compound	symmetry	system	theory	remark	result	observed
Sn5S2Te3	Cm	+1% biaxial strain in the (001) plane	SevenNet-0 (machine-learned potential)	doubtful: it relaxed to a cell whose proportions differ from the given one's by over 8%	lowest optical phonon at the zone centre (negative if imaginary) 27.78 cm⁻¹	-
MgPt2In	I4/mmm, No. 139	+1.5% biaxial strain in the (001) plane	SevenNet-l3i5 (machine-learned potential)	-	lowest optical phonon at the zone centre (negative if imaginary) 90.13 cm⁻¹	-
PbMoF6	R-3	-	PBEsol	doubtful	lattice constant a 5.863 Å; lattice constant c 15.29 Å	-
Ni2Te	Cmcm, No. 63	+1% biaxial strain in the (010) plane	HSE06	-	density of states within about 0.2 eV of the Fermi level 0.533 states/eV per atom	-
Au2NaAg5	Cmmm, No. 65	-	PET-MAD-S 1.6 (machine-learned potential)	-	elastic Debye temperature 204.9 K	-
RuTiAl	I4mm, No. 107	+6.75% shear strain between [110] and [001]	r2SCAN	-	density of states within about 0.2 eV of the Fermi level 0.390 states/eV per atom; mean Fermi velocity 2.583 10⁵ m/s; spin polarisation near the Fermi level 30.09 %; largest spin moment on one atom 0.601 μB; energy relative to the unstrained cell 22.20 meV/atom; shear stress 7.152 GPa	-
TaNO	C2/m, No. 12	-	BLYP	-	theoretical band gap 2.1 eV	optical gap = 2.15 eV (roughly, at an unstated temperature)
MgPb3O4	P-43m, No. 215	-	SCAN	-	hole mass (harmonic mean over directions) 1.002 m_e	-
Gd2MnCo2	Immm, No. 71	-	r2SCAN	without LO-TO splitting	top optical phonon 186 cm-1	-
In7NSb6	R3m, No. 160	-	PBEsol	without LO-TO splitting	top optical phonon 495 cm-1	-
Ta5Ru	Cmmm, No. 65	+3% uniaxial strain along [100]	HISS	-	density of states within about 0.2 eV of the Fermi level 0.628 states/eV per atom; energy relative to the unstrained cell 9.453 meV/atom; uniaxial stress, positive in tension 6.321 GPa	-
FeCr2S4	C2/m, No. 12	-1.6% biaxial strain in the (001) plane	LDA	-	density of states within about 0.2 eV of the Fermi level 0.695 states/eV per atom	-